Computed values

formula & symmetry & case & method & remark & highest optical phonon frequency at Γ [cm-1] & experiment \\
\hline
cubic ZrSiO$_{4}$ & F-43m & at the lattice parameters of TiSiO$_{4}$ & MACE-MPA-0 (machine-learned potential) & without LO-TO splitting & 1230 & unstrained ZrSiO4 (zircon, tetragonal, I41/amd): highest zone-centre phonon 1008 cm⁻¹ (Raman spectroscopy) \\
orthorhombic Fe$_{2}$PtPd$_{2}$Ni$_{3}$ & Pmm2 & - & EAM (force field) & without LO-TO splitting & 264 & - \\